At the PBEsol level, alpha-PbO2-type SnO2 in Pbcn shows a lattice constant a of 4.748 Å, a unit-cell edge length b of 5.757 Å, a cell length c of 5.254 Å, a theoretical density of 6.971 g cm⁻³ and a ⟨dNN⟩ of 2.043 Å. As measured, SnO2 (Pbcn) has a = 4.714, b = 5.727, c = 5.214 Å (powder, X-ray diffraction, on the paper's own axes). As measured, SnO2 (tetragonal, P42/mnm) has a density of 7 g/cm³. According to PBE+D3(BJ), Mo4SSe7 in P3m1, #156 (-1.5% biaxial strain in (0001), no Poisson relaxation) has a conduction-band effective mass of 0.51 m0. According to HSE06@PBE, cubic PbCsBr3 in Pm-3m, #221 ([110], [001] shear strain component = +4.5%) has a calculated band gap of 1.9 eV. At the PBE level, OsGe in P2_13, #198 ((111)-plane biaxial strain: +1.6%) shows an energy relative to the unstrained structure of 9.118 meV per atom and an average in-plane stress (tensile positive) of 5.861 GPa.